First-principles data

ε-FeSi (space group P213) by PBEsol+DMFT => highest long-lived on-site d-electron moment in the paramagnetic (PM) phase 0.299 μ_B, largest instantaneous d-shell moment m_inst 1.622 μ_B
Ag3CuIn4Te8 (space group P-4, No. 81), zirconium substitutional on indium (ZrIn) (site 2 of 3), 1-in-8 replacement by DSH => calculated maximum gap around the Fermi energy 0.706 eV, calculated energy of the lowest unoccupied state relative to the highest occupied state 0.557 eV, total magnetic moment per cell 1 μ_B, largest atomic spin magnetic moment 0.615 μ_B
ZrVS4 (space group Pc, No. 7), (010) surface plane, 18.1-Å-thick slab by BLYP => average DOS within approximately ±0.2 eV of the Fermi level 0.234 states/eV per atom, spin polarization P close to the Fermi level 98.83 %, largest atomic spin magnetic moment 1.570 μ_B
L12 TiCo3 (space group Pm-3m), (311) surface, 4.3 Å film by r2SCAN+rVV10 (remark: doubtful: it includes the strain energy of another functional's geometry) => surface formation energy 2.8 J/m^2
Sr2CoTaO6 (space group Fm-3m, No. 225) by HSE06 => calculated maximum gap around the Fermi energy 3.971 eV
Y2NiGe (space group P2_1/m, No. 11), (010) surface plane, 6.1-Å-thick slab by PBEsol => average DOS within approximately ±0.2 eV of the Fermi level 0.634 states/eV per atom
Sr2HfAlO6 (space group Fm-3m, No. 225) by r2SCAN+D3(BJ)+SOC => average DOS within approximately ±0.4 eV of the Fermi level 0.505 states/eV per atom
chalcopyrite cadmium germanium phosphide (space group I-42d, No. 122), iron substitutional on cadmium (FeCd), 1-in-8 replacement by TM (remark: doubtful: it includes the strain energy of another functional's geometry) => substitution energy 0.9 eV
TaW2Mo (space group Imm2, No. 44), (010) surface plane, 9.0-Å-thick slab by r2SCAN => surface formation energy 3.2 J/m^2
V4Pd (space group Fmmm, No. 69), (010) surface plane, 8.5-Å-thick slab by PET-OMat-S (machine-learned potential) => surface formation energy 2.2 J/m^2
Zr2Ni2Sb, (100) film, about 10 Å thick (on the ordered crystal's own axes), with Au for the outermost Ni by PBEsol => ⟨dNN⟩ 2.600 Å, thickness d from the bottommost to the topmost atom 9.202 Å, minimum distance d_min from a substitution site to any atom in the rest of the slab 2.610 Å
Au6Ag5Cu (space group Immm, No. 71), (001) surface plane, 6.1-Å-thick slab by r2SCAN => ⟨dNN⟩ 2.811 Å, film thickness t from the outermost nuclear positions 4.146 Å, shortest interatomic distance 2.763 Å
gamma-InSe (space group R3m), Ti substituting for Se (site 1 of 2), 1 in 14 by BEEF-vdW => calculated maximum gap around the Fermi energy 0.610 eV, calculated energy of the lowest unoccupied state relative to the highest occupied state 0.610 eV [experimental value: undoped InSe (layered bulk crystal, polytype not specified, R3m): band gap 1.35 eV (optical transmission)]
Cs2InCl5 (space group P4/mmm, No. 123), bromine substitutional on chlorine (BrCl) (6-fold site), 1-in-20 replacement by DD-r2SCANH => calculated maximum gap around the Fermi energy 6.431 eV, calculated energy of the lowest unoccupied state relative to the highest occupied state 6.431 eV
InCuGa2O4 (space group P-1, No. 2), nitrogen substitutional on oxygen (NO) (site 2 of 4), 1-in-16 replacement by r2SCAN => lattice parameter a 2.978 Å, cell length b 5.169 Å, lattice constant c 12.64 Å, mean distance between the dopant and its 4 nearest neighbours 1.977 Å, per-atom volume change ΔV/V0 -0.115 %
Fr2PtH2 (space group I4/mmm, No. 139), (100) surface plane, 6.6-Å-thick slab by MS-PBEl (remark: doubtful: it includes the strain energy of another functional's geometry) => surface formation energy 0.5 J/m^2
CaPt3B (space group Pm, No. 6), neutral boron self-interstitial (B_i), calculated in a cell of 30 atoms by HSE06 => average DOS within approximately ±0.4 eV of the Fermi level 0.204 states/eV per atom
BiMnSe3 (space group P2_1/m, No. 11), (010) surface plane, 7.3-Å-thick slab by PBEsol => total magnetic moment per atom 0.6 μB/atom
Si7C (space group I-42m, No. 121), (100) surface plane, 12.9-Å-thick slab by MACE-MPA-0 (machine-learned potential) => surface formation energy 1.4 J/m^2
Ba2Au4In3Sb (space group C222, No. 21), lead substitutional on indium (PbIn) (5-fold site), 1-in-9 replacement by mBEEF => average DOS within approximately ±0.4 eV of the Fermi level 0.495 states/eV per atom
Sr2CdO3 (space group Immm, No. 71), (001) surface plane, 10.4-Å-thick slab by sX-LDA => EA 1.5 eV
Ta2N (space group P-31m), Pb substituting for Ta, 1 in 18 by r2SCAN => average DOS within approximately ±0.4 eV of the Fermi level 0.356 states/eV per atom
Li2IrSi3 (space group P6_3/mmc, No. 194), neutral silicon on the lithium site (SiLi), 36-atom simulation cell, with respect to the elemental phases by HSE06 (remark: doubtful: it includes the strain energy of another functional's geometry) => E_form 1.7 eV
ordered Cd0.6Hg0.4Se (space group R3m, No. 160), copper substitutional on cadmium (CuCd) (site 3 of 3), 16.7% Cu-doped by HSE06 => calculated energy of the lowest unoccupied state relative to the highest occupied state 0.000 eV
Au3InSbBi (space group P2_1/m, No. 11), (100) surface plane, 14.8-Å-thick slab by LDA => workfunction 4.5 eV
ordered Mg0.8Cd0.2Te (space group R3m, No. 160) by PBEsol => effective mass of electrons 0.14 m0
Ti2NbAl3 (space group P-3m1, No. 164) by r2SCAN => average DOS within approximately ±0.2 eV of the Fermi level 0.597 states/eV per atom
MoPt2Cu (space group P4/mmm, No. 123) by EAM (force field) => lowest zone-center optical phonon frequency (negative if imaginary) 71.83 cm^-1
rocksalt lead telluride (space group Fm-3m, No. 225), nickel substitutional on lead (NiPb), 1-in-16 replacement by PBEsol => total magnetic moment per cell 2 μ_B, largest atomic spin magnetic moment 0.997 μ_B
rhombohedral lithium niobate (space group R3c, No. 161), gallium substitutional on niobium (GaNb), 1-in-8 replacement by HSE06 => calculated maximum gap around the Fermi energy 2.570 eV, calculated energy of the lowest unoccupied state relative to the highest occupied state 1.524 eV, total magnetic moment per cell 2 μ_B, largest atomic spin magnetic moment 0.532 μ_B [experimental value: undoped LiNbO3 (R3c): band gap 3.76 eV (powder, diffuse reflectance)]
Ir2Rh (space group I4_1/amd, No. 141), (001) surface plane, 17.2-Å-thick slab by LDA => average DOS within approximately ±0.2 eV of the Fermi level 1.091 states/eV per atom
Ti2BN (space group Cmcm, No. 63), (001) surface plane, 9.0-Å-thick slab by TASK => workfunction 2.6 eV